Calculated properties

According to PET-OMat-S (machine-learned potential), Ge3Hf3N8 (C2) (remark: without LO-TO splitting) has an ω_max(Γ) of 831 cm-1. According to HSE06@PBE, ordered Mg0.5Cd0.5SnO3 (R3) (biaxially strained by -0.5% in the (0001) plane) has a calculated Eg of 3.39 eV. According to GFN1-xTB (tight binding), Ga2Al3BAs6 (P3m1) (+2.25% shear strain between [11-20] and [1-100]) has a strain energy of 0.913 meV per atom and a τ of 0.647 GPa. At the DFT-PBEsol level, ilmenite-type MgGeO3 (R-3) shows a lowest zone-center optical phonon frequency (negative if imaginary) of 197.2 cm-1, a mean clamped-ion dielectric constant of 3.612, a static refractive index n(0) averaged over directions of 1.901 and a linear birefringence (e-ray index minus o-ray index) of -0.091. Experimentally, MgGeO3 (phase not stated) has a refractive index of 1.759 (at 589 nm, greatest principal value). According to DFT-PBE, ZrTa4C5 (C2/m) (+2.4% biaxial strain in the (001) plane) has an average DOS within approximately ±0.2 eV of the Fermi level of 0.304 states/eV per atom. At the DFT-r2SCAN level, LiAlSn2O6 (R3) shows a calculated Eg of 3.18 eV. At the LAK level, In3GaTe2Se2 (C2) (-0.8% uniaxial strain along [001]) shows a V/N of 34.6 Å^3/atom. According to MACE-MPA-0 (machine-learned potential), LaYAl2O6 (I-42m) has a V/N of 10.8 Å^3/atom. According to r²SCAN+rVV10, SrMnF4 (I4/mcm) (using the CaMnF4 cell parameters) has a max. atomic spin moment ms of 4.182 μ_B. At the DFT (LDA) level, MoSSe (P-6m2) (under uniaxial strain of -2.4% in the [1-100] direction, other dimensions fixed) shows a strain energy of 7.655 meV per atom and a σ (uniaxial, tension positive) of -5.756 GPa. At the DFT-PBEsol level, rock-salt LiCl (Fm-3m) shows a calculated lowest direct bandgap of 6.170 eV. In the lab, it shows a band gap of 9.4 eV. According to DFT (LDA), Co2NiAl6 (P-3m1) (remark: without LO-TO splitting) has an ω_max(Γ) of 341 cm-1. At the PBE+D3(BJ) level, ordered Ga0.5Al0.5N (P3m1) (remark: doubtful: it includes the strain energy of another functional's geometry) shows a total energy with respect to the Pmn21 structure of 3.55 meV per atom. According to DFT-r2SCAN, ordered In0.5Ga0.5Sb0.25As0.75 (R3m) (remark: doubtful: it includes the strain energy of another functional's geometry) has an enthalpy of formation of -0.29 eV atom⁻¹. According to DFT-r2SCAN, RuIn2 (Fddd) has an elastic Debye temperature θD of 294.1 K. At the r²SCAN+rVV10 level, η-Hf3N2 (R-3m) shows an average DOS within approximately ±0.2 eV of the Fermi level of 0.261 states/eV per atom. At the DFT-PBE level, Sc2GaIn3N6 (Cm) (biaxially strained by -2% in the (100) plane) shows a me* of 0.20 m_0. According to MACE-MPA-0 (machine-learned potential), Ti2PtNiSi4 (Pm) (biaxially strained by +1.6% in the (001) plane) has a strain energy of 2.061 meV per atom and a half-trace of the in-plane stress tensor (compression negative) of 1.398 GPa. According to optB88-vdW, TiO2-II (Pbcn) (-0.8% uniaxial strain along [001]) has a V/N of 10.4 Å^3/atom. Experiment gives unstrained TiO2 (P42/mnm) a volume of 10.41 Å³/atom (diffraction). At the PET-OMat-S (machine-learned potential) level, AuCuIn2Sn4 (P-3m1) (-2.4% biaxial strain in the (10-10) plane, other dimensions held) shows a strain energy of 7.030 meV per atom and a half-trace of the in-plane stress tensor (compression negative) of -1.847 GPa. According to SevenNet-l3i5 (machine-learned potential), Heusler AuCuZn2 (uniaxial strain ∥ [111]: +2%) has a V/N of 14.8 Å^3/atom. In the lab, unstrained AuCuZn2 (Fm-3m) shows a volume of 14.26 Å³/atom (diffraction). According to DFT-PBEsol, Gd2AuSb4 (P-4m2) has an enthalpy of formation of -0.77 eV atom⁻¹. According to DFT-PBEsol, MnFeSb (P4/nmm) (using the MnFeAs cell parameters) has a mean NN distance of 2.391 angstrom and a ⟨d⟩ from the Sb site to its 9 NNs of 2.584 angstrom. According to PET-OMat-S (machine-learned potential), HfWO5 (Pm) (-1% biaxial strain in the (010) plane) has a V/N of 14.0 Å^3/atom. According to DFT (LDA), Cs2AuInBr6 (Fm-3m) has a V/N of 31.1 Å^3/atom. According to SCAN, TiSiO4 (Pmc21) (remark: doubtful: it includes the strain energy of another functional's geometry) has an enthalpy of formation of -3.15 eV atom⁻¹. At the HSE03 level, SiS2-type BeCl2 (biaxially strained by +1.2% in the (001) plane) shows a calculated Eg of 7.70 eV. According to DFT-PBEsol, Mg4SnGeSi2O12 (P1) (+2% biaxial strain in the (100) plane, other dimensions held) (remark: doubtful) has a hole effective mass (harmonic mean over directions) of 4.410 m_0. At the DFT-PBEsol level, Mg4Ag3Au (Im-3m) (-2.25% biaxial strain in the (001) plane) shows an average DOS within approximately ±0.2 eV of the Fermi level of 0.279 states/eV per atom and a half-trace of the in-plane stress tensor (compression negative) of -1.437 GPa. At the r²SCAN+rVV10 level, ordered NiGe0.25Si0.75 (R3) shows a calculated Eg of 0.00 eV. According to DFT-PBEsol, TaOTe (Pmn2_1) (at 7.5 GPa) has an average DOS within approximately ±0.2 eV of the Fermi level of 0.569 states/eV per atom. At the DFT-PBEsol level, cubic CsSnBr3 (Pm-3m) shows a V/N of 38.7 Å^3/atom.